DFT results

Within r2SCAN, the Ti-Al compound TiAl$_{7}$ in Fm$\bar{3}$m, #225 is found to have a density of states within about 0.2 eV of the Fermi energy of 0.605 states/eV per atom.
Within r2SCAN, SrWF6 in P312 is found to have a minimum optical phonon frequency ω$_{min}$ at the Γ point (imaginary modes negative) of 45.58 1/cm.
When CsPbI3 (Pnma) is measured, a = 10.45, b = 4.796, c = 17.76 Å (295 K, diffraction, on the paper's own axes). black orthorhombic CsPbI$_{3}$ ((001)-plane biaxial strain: +1%) was studied in HSE06, where its cell parameter a equals 10.91 Å, its lattice parameter b equals 4.910 Å, its c lattice constant equals 17.95 Å, its density equals 4.983 g cm⁻³, its mean NN distance equals 3.347 Å and its d$_{min}$(Cs–first shell) equals 3.983 Å.
Within HSE06, ZrGeO$_{4}$ in I4$_{1}$/a, #88 ((100)-plane biaxial strain: +1.6%) is found to have a theoretical E$_{gap}$ of 5.6 eV.
Within PET-MAD-S 1.6 (machine-learned potential), Ti2Ru3AgAl2 in I-4m2 is found to have a minimum optical phonon frequency ω$_{min}$ at the Γ point (imaginary modes negative) of 125.7 1/cm.
LiFeSeS in I2$_{1}$2$_{1}$2$_{1}$, #24 was studied in HSE06 (remark: not the ground state; doubtful), where its theoretical E$_{gap}$ equals 0.0 eV.
Within r2SCAN, magnesium zinc oxide (Mg$_{7}$ZnO$_{8}$) in Pmmm, #47 is found to have a ΔE$_{f}$ of -2.9 eV/atom.
Within r2SCAN, RuPdP in F-43m is found to have a volume of 14 Å³/atom.